ZnS (P3m1): calculated and measured properties

### Volume
| source | value | notes |
|---|---|---|
| DFT-PBEsol | 19.24 Å³/atom | calculated |
| DFT-r2SCAN | 19.57 Å³/atom | calculated |
| Stillinger-Weber (force field) | 19.75 Å³/atom | calculated |
| PET-MAD-S 1.6 (machine-learned potential) | 19.58 Å³/atom | calculated |
| measured | 19.78 Å³/atom | diffraction |

### Lattice constant c
| source | value | notes |
|---|---|---|
| DFT-r2SCAN | 62.25 Å | calculated |
| measured | 62.6 Å | diffraction |

### Lattice constant a
| source | value | notes |
|---|---|---|
| DFT-r2SCAN | 3.81 Å | calculated |
| measured | 3.82 Å | diffraction |